Computed values

CoSeBr (Pmmn) by r2SCAN+rVV10 → formation energy -0.40 eV atom⁻¹
Li2HgSCl2 (Cmc21) by PBEsol → formation energy -1.26 eV atom⁻¹
P-gold(I) bromide by HSE06+D3 → formation energy -0.04 eV atom⁻¹; vs measured: formation enthalpy = -14 kJ/mol (powder, 298.15 K, evaluated thermochemical table)
pseudowollastonite-type BaGeO3 (C2/c) by r2SCAN → formation energy -2.50 eV atom⁻¹
CsRb2LuF6 (Pc) by r2SCAN → formation energy -3.55 eV atom⁻¹
ZrGa5 (Cmmm) by r2SCAN → formation energy -0.20 eV atom⁻¹
Ta5Sb4 (I4/m) by r2SCAN → formation energy -0.21 eV atom⁻¹
Zr3O (P6322) by r2SCAN → formation energy -1.51 eV atom⁻¹
Pt2Cu7Al7 (C2/m) by r2SCAN → formation energy -0.41 eV atom⁻¹
Ni2BeSi2 (P-3m1) by r2SCAN → formation energy -0.47 eV atom⁻¹
Ac3GeBr3 (Pm-3m) by r2SCAN+rVV10 → formation energy -1.61 eV atom⁻¹
GdReH4 (Cmcm) by r2SCAN → formation energy -0.30 eV atom⁻¹